Simulation summary

rVV10 gives Se4 Sn1 V1 (P2/m) (-1.5% uniaxial strain along [010]) a cell length a of 5.918 Å, a lattice constant b of 3.568 Å, a unit-cell edge length c of 6.854 Å, a volumetric mass density of 5.580 g/cm^3, an average nearest-neighbor distance of 2.580 Å and a minimum first-shell distance around V of 2.529 Å.

r2SCAN predicts that Co1 Hf1 Ni1 Si2 (I-4m2) has a cell length a of 3.688 Å, a unit-cell edge length c of 9.675 Å, a volumetric mass density of 8.892 g/cm^3, an average nearest-neighbor distance of 2.361 Å, a minimum first-shell distance around Si of 2.239 Å and a largest Si–ligand distance in the first coordination shell of 2.298 Å.

PBE gives ordered Sn0.5Ge0.125Si0.375 (Pm) a cell length a of 7.460 Å, a lattice constant b of 4.288 Å, a unit-cell edge length c of 7.520 Å, a volumetric mass density of 4.624 g/cm^3, an average nearest-neighbor distance of 2.568 Å and an angle β between the conventional lattice vectors a and c of 109.5 degrees.

PBE+U gives NaMn3O6F (R-3) a cell length a of 8.901 Å and a unit-cell edge length c of 10.29 Å.

PBE predicts that Ge1 Ni1 Pt3 Si3 (Pm) has a cell length a of 5.546 Å, a lattice constant b of 3.596 Å, a unit-cell edge length c of 6.005 Å, a volumetric mass density of 11.11 g/cm^3, an average nearest-neighbor distance of 2.421 Å and an angle β between the conventional lattice vectors a and c of 90.56 degrees.

PBEsol gives As1 Cs1 F6 (R-3) (remark: doubtful) a cell length a of 7.768 Å. In the lab, it shows a = 7.723 Å (single crystal, single-crystal X-ray diffraction).

PBEsol gives Br3 Li2 (R-3c) (at 6 GPa) a cell length a of 6.424 Å, a unit-cell edge length c of 15.93 Å, a volumetric mass density of 4.439 g/cm^3, an average nearest-neighbor distance of 2.464 Å, a minimum first-shell distance around Br of 2.464 Å and a largest Br–ligand distance in the first coordination shell of 2.578 Å.

PBEsol predicts that Ge3 Ni1 Pt5 Si1 (Amm2) (-2% uniaxial strain along [100]) has a cell length a of 7.217 Å, a lattice constant b of 3.497 Å, a unit-cell edge length c of 12.04 Å, a volumetric mass density of 13.99 g/cm^3, an average nearest-neighbor distance of 2.454 Å and a minimum first-shell distance around Ge of 2.453 Å.

PBEsol predicts that wurtzite MgTe (P63mc) (+1% uniaxial strain along [1-100]) has a cell length a of 4.591 Å, a unit-cell edge length c of 7.395 Å, a volumetric mass density of 3.765 g/cm^3, an average nearest-neighbor distance of 2.790 Å, a minimum first-shell distance around Mg of 2.790 Å and a largest Mg–ligand distance in the first coordination shell of 2.795 Å. When unstrained MgTe (wurtzite, P63mc) is measured, a = 4.529 Å and the density is 3.86 g/cm³ (calculated (X-ray) density).

PBE predicts that cadmium dolomite (MgCdC2O6) (-1.5% biaxial strain in the (0001) plane) has a cell length a of 4.773 Å, a unit-cell edge length c of 16.12 Å, a volumetric mass density of 4.021 g/cm^3, an average nearest-neighbor distance of 1.480 Å, a minimum first-shell distance around C of 1.296 Å and a largest C–ligand distance in the first coordination shell of 1.296 Å. Measurements on unstrained MgCdC2O6 (dolomite type, R-3) find a = 4.777, c = 15.641 Å.

PBE predicts that Ag3 Ni3 Sn2 (Pm) (+1.2% biaxial strain in the (001) plane) has a cell length a of 5.432 Å, a lattice constant b of 4.449 Å, a unit-cell edge length c of 5.477 Å, a volumetric mass density of 9.264 g/cm^3, an average nearest-neighbor distance of 2.632 Å and a minimum first-shell distance around Ni of 2.549 Å.

PBE+D3(BJ) gives Nb1 Se2 Te2 W1 (P3m1) (-3% biaxial strain in the (0001) plane) a cell length a of 3.347 Å, a unit-cell edge length c of 13.28 Å, a volumetric mass density of 8.893 g/cm^3, an average nearest-neighbor distance of 2.613 Å, a minimum first-shell distance around Nb of 2.561 Å and a largest Nb–ligand distance in the first coordination shell of 2.770 Å.